Computed values

We ran HSE06 on brucite MgH₂O₂ (space group P3̄m1, trigonal) (+1% uniaxial strain along [11-20]) and found that its theoretical band gap is 6.36 eV.
We ran LDA on NbVC (space group P3m1, trigonal) and found that its theoretical band gap is 0.00 eV.
Measurements on Al0.5In0.5N (alloy, wurtzite, P63mc) find an optical gap of 2.56 eV (film, sputtered on sapphire, degenerate n-type 10^20-10^21 cm-3, Burstein-Moss shifted). When InAlN₂ (space group I4̄2d, tetragonal) is calculated with HSE06@PBE, the theoretical band gap is 2.50 eV.
Experimentally, InTe (tetragonal TlSe-type, I4/mcm) at ambient pressure has a band gap of 0.4 eV (77 K, scanning tunnelling spectroscopy). When rock-salt indium monotelluride (at 6 GPa) is calculated with PW91, the theoretical band gap is 0.00 eV.
In the lab, La2O3 (P-3m1) shows a band gap of 5.5 eV (optical edge). When A-lanthanum oxide is calculated with HSE06@PBE, the theoretical band gap is 5.69 eV.
When Al₂AsSb (space group P4̄m2, tetragonal) (+1.5% biaxial strain in the (001) plane, other dimensions held) is calculated with GW (G₀W₀@PBE), the theoretical band gap is 1.28 eV.
We ran r²SCAN on tetragonal zirconium dihydride (at 15 GPa) and found that its theoretical band gap is 0.00 eV.
Experimentally, unstrained BeSe (adamantine, F-43m) has a band gap of 4.3 eV (300 K). We ran r²SCAN on zinc-blende beryllium selenide (space group F4̄3m, cubic) (+1.5% uniaxial strain along [111]) and found that its theoretical band gap is 3.10 eV.
When GaIn₂ (space group Fm3̄m, cubic) is calculated with WC, the theoretical band gap is 0.00 eV.
When half-Heusler TiPdSn (space group F4̄3m, cubic) is calculated with GW (G₀W₀@PBE), the theoretical band gap is 0.59 eV.
When antifluorite Li2Te (space group Fm-3m) (-1.2% uniaxial strain along [111]) is calculated with HSE06, the theoretical band gap is 3.53 eV.
We ran SCAN on half-Heusler LuNiSb (space group F-43m) and found that its theoretical band gap is 0.35 eV.